Computed values

When ZnInSn (P4/nmm, no. 129) is calculated with PBEsol (remark: without LO-TO splitting), the highest-frequency Γ mode without LO–TO splitting is 160 cm^-1.
We ran HISS on SrAu2Ga (R-3m, no. 166) (remark: without LO-TO splitting) and found that its highest-frequency Γ mode without LO–TO splitting is 166 cm^-1.
When AsTaO4 (Cmc21, no. 36) is calculated with r²SCAN (remark: without LO-TO splitting), the highest-frequency Γ mode without LO–TO splitting is 924 cm^-1.
We ran r²SCAN on Rb2NaRhI4Br2 (C2/m) (remark: without LO-TO splitting) and found that its highest-frequency Γ mode without LO–TO splitting is 234 cm^-1.
When KSc2BiO6 (R3) (at 8 GPa) is calculated with r²SCAN+D3(BJ) (remark: without LO-TO splitting), the highest-frequency Γ mode without LO–TO splitting is 735 cm^-1.
Experiment gives NaF (Fm-3m) a highest zone-centre phonon of 250.5 cm⁻¹. We ran vdW-DF3-opt2 on NaF (I4/mmm, no. 139) (remark: without LO-TO splitting) and found that its highest-frequency Γ mode without LO–TO splitting is 300 cm^-1.
We ran PET-OMat-S (machine-learned potential) on MnCoZn4 (P4/mmm, no. 123) (-1% uniaxial strain along [100]) (remark: without LO-TO splitting) and found that its highest-frequency Γ mode without LO–TO splitting is 237 cm^-1.
We ran PBEsol on BaPdAlGa (R3m, no. 160) (remark: without LO-TO splitting) and found that its highest-frequency Γ mode without LO–TO splitting is 255 cm^-1.
We ran PBEsol on ordered ZnS0.25Se0.75 (P-43m, no. 215) (at 2 GPa) (remark: without LO-TO splitting) and found that its highest-frequency Γ mode without LO–TO splitting is 301 cm^-1.
When Sr2CuO3 (Immm, no. 71) is calculated with PET-OMAD-S (machine-learned potential) (remark: without LO-TO splitting), the highest-frequency Γ mode without LO–TO splitting is 523 cm^-1.
When PbGe6Si (P3m1, no. 156) is calculated with PBEsol (remark: without LO-TO splitting), the highest-frequency Γ mode without LO–TO splitting is 355 cm^-1.
When BaSr2La (P4/mmm, no. 123) is calculated with PBEsol (remark: without LO-TO splitting), the highest-frequency Γ mode without LO–TO splitting is 106 cm^-1.
We ran HSE06 on CaLi2Zn2 (I4/mmm, no. 139) (on the lattice of CaCu2Zn2) (remark: without LO-TO splitting) and found that its highest-frequency Γ mode without LO–TO splitting is 416 cm^-1.
As measured, TiMo2AlC2 (P63/mmc) has a highest zone-centre phonon of 704.2 cm⁻¹ (powder, Raman). We ran PET-OMAD-S (machine-learned potential) on TiMo2AlC2 (P63/mmc, no. 194) (remark: without LO-TO splitting) and found that its highest-frequency Γ mode without LO–TO splitting is 704 cm^-1.
When orthorhombic Ti3Sn is calculated with HSE06 (remark: without LO-TO splitting), the highest-frequency Γ mode without LO–TO splitting is 296 cm^-1.
We ran SevenNet-0 (machine-learned potential) on Tl4H3F (I4/mmm, no. 139) (on the lattice of K4H3F) (remark: without LO-TO splitting) and found that its highest-frequency Γ mode without LO–TO splitting is 210 cm^-1.
When Fr2TlGaCl6 (Fm-3m, no. 225) (on the lattice of Fr2TlInCl6) is calculated with r²SCAN (remark: without LO-TO splitting), the highest-frequency Γ mode without LO–TO splitting is 269 cm^-1.
We ran SevenNet-0 (machine-learned potential) on CaOs2Al3 (P4/mmm, no. 123) (remark: without LO-TO splitting) and found that its highest-frequency Γ mode without LO–TO splitting is 364 cm^-1.
We ran MACE-MPA-0 (machine-learned potential) on PbGeTe4 (I422) (+1% biaxial strain in the (001) plane, other dimensions held) (remark: without LO-TO splitting) and found that its highest-frequency Γ mode without LO–TO splitting is 143 cm^-1.
We ran MACE-MPA-0 (machine-learned potential) on Sc3HfZn4 (P4/mmm, no. 123) (remark: without LO-TO splitting) and found that its highest-frequency Γ mode without LO–TO splitting is 188 cm^-1.
When ordered Cd0.5Mg0.5S (P4/mmm, no. 123) is calculated with PBEsol (remark: without LO-TO splitting), the highest-frequency Γ mode without LO–TO splitting is 274 cm^-1.
We ran PET-OMAD-S (machine-learned potential) on AuPd2Zn (P4/mmm, no. 123) (remark: without LO-TO splitting) and found that its highest-frequency Γ mode without LO–TO splitting is 208 cm^-1.
When CuNb2Sb3 (P-4m2, no. 115) is calculated with r²SCAN (remark: without LO-TO splitting), the highest-frequency Γ mode without LO–TO splitting is 223 cm^-1.
When Ta4Ti3 (P6/mmm, no. 191) is calculated with r²SCAN (remark: without LO-TO splitting), the highest-frequency Γ mode without LO–TO splitting is 361 cm^-1.